Simulation summary

| crystal | space group | system | theory | remark | result | lab value |
|---|---|---|---|---|---|---|
| RuSi | #62 | - | PBEsol | - | Debye temperature (elastic) 523.2 K | - |
| SnNi2La2 | #71 | - | PBEsol | - | longitudinal wave velocity of the polycrystalline aggregate 3.817 km s⁻¹; polycrystalline transverse sound velocity 1.793 km s⁻¹; Debye temperature (elastic) 216.6 K | - |
| RbCO3 | #167 | - | PBEsol | - | softest optical mode frequency at q = 0 (negative if unstable) 36.75 cm^-1 | - |
| Li4AgCl5 | R3m | +2% uniaxial strain along [1-100] | r2SCAN | - | atomic volume 22 Å³/atom | - |
| AlYSc2O6 | #148 | - | PBEsol | - | mean long-wavelength refractive index 2.065; n_e − n_o -0.228 | - |
| TlLi3 | #225 | (111) in-plane biaxial strain of +1% | SCAN | - | calculated energy band gap 0.0 eV | - |
| Hg2Ba | #74 | lattice fixed to that of BaIn2 | r2SCAN | doubtful | near-Fermi-level density of states (DOS, window half-width ≈ 0.2 eV) 0.709 states/eV per atom | - |
| Ba2Li2PAs | #187 | - | LDA | - | Debye temperature (elastic) 303.3 K | - |
| Ag3AuCu2Sn2 | Amm2 | - | HSE06 | doubtful: differences from other cells or methods may come from unequal k-meshes, smearings or other settings | near-Fermi-level density of states (DOS, window half-width ≈ 0.2 eV) 0.191 states/eV per atom | - |
| YLu3B4 | Cm | - | r²SCAN+D3(BJ) | - | calculated energy band gap 0.0 eV | - |
| MoNbVP3 | #146 | - | PBEsol | - | softest optical mode frequency at q = 0 (negative if unstable) 203.8 cm^-1 | - |
| PtZr2Si2 | #71 | - | SevenNet-0 (machine-learned potential) | without LO-TO splitting | highest Γ-point phonon frequency 432 cm^-1 | - |
| Au2Ca2PSb | #156 | - | SevenNet-l3i5 (machine-learned potential) | - | softest optical mode frequency at q = 0 (negative if unstable) 45.12 cm^-1 | - |
| Cs2Ba2BiSb | P-4m2 | - | LDA | - | average electron effective mass 0.22 m_0 | - |
| YPd4CuGa2 | P4/mmm | - | PBEsol | - | atomic volume 15 Å³/atom | - |
| Ti3HfP2 | #107 | - | r2SCAN | - | formation enthalpy -1.2 eV atom⁻¹ | - |
| YLaO3 | #164 | P = 7.5 GPa | evGW@r²SCAN | - | calculated minimum direct band gap 6.107 eV | - |
| Ti4N3 | #65 | uniaxial strain ε = -1.5% along [010] | HSE06 | - | calculated energy band gap 0.0 eV | - |
| TiCu2Si | F-43m | - | HISS | - | calculated energy band gap 0.0 eV | - |
| BiLaNa2Te2S2 | #10 | - | OFR2 | - | atomic volume 29 Å³/atom | - |
| RbGeP | R3m | - | PET-OMAD-S (machine-learned potential) | - | formation enthalpy -0.3 eV atom⁻¹ | - |
| AlLiS2O8 | #12 | - | r2SCAN | without LO-TO splitting | highest Γ-point phonon frequency 1328 cm^-1 | - |
| V2MoS6 | #148 | - | vdW-DF | - | near-Fermi-level density of states (DOS, window half-width ≈ 0.2 eV) 0.686 states/eV per atom | - |
| SiGe | #38 | under +3% shear between [100] and [001] | HSE06 | - | calculated energy band gap 0.8 eV | Si0.5Ge0.5 (alloy, amorphous): optical gap = 1.43 eV (film, hydrogenated a-Si,Ge:H, about 50 at.% Ge, magnetron sputtered, Tauc plot) |
| Zn2MgSSe2 | #8 | - | PET-MAD-S 1.6 (machine-learned potential) | - | bulk modulus K 60 GPa | - |
| Sc2LiNaTe4 | #82 | lattice fixed to that of NaLiGa2Te4 | M06-HF | - | calculated energy band gap 7.4 eV | - |
| SnZn2Ba | #166 | - | SevenNet-0 (machine-learned potential) | - | elastic tensor component C44 11.68 GPa; Hill-averaged Poisson ratio 0.397; longitudinal wave velocity of the polycrystalline aggregate 2.784 km s⁻¹; polycrystalline transverse sound velocity 1.149 km s⁻¹; Debye temperature (elastic) 129.1 K | - |
| InRuSc2 | #123 | P = 3 GPa | r2SCAN | - | atomic volume 19 Å³/atom | InRuSc2 (P4/mmm) at ambient pressure: volume = 19.23 Å³/atom (293 K, diffraction) |
| Pt3Mo | #221 | - | PBEsol | without LO-TO splitting | highest Γ-point phonon frequency 172 cm^-1 | - |
| Ti3NbC2N2 | #139 | - | HISS | - | atomic volume 10 Å³/atom | - |
| C6N4 | #14 | P = 1 GPa | HSE06+D3(BJ) | - | calculated minimum direct band gap 3.087 eV | - |
| MoCoN2 | #194 | - | PBEsol | - | atomic volume 9 Å³/atom | - |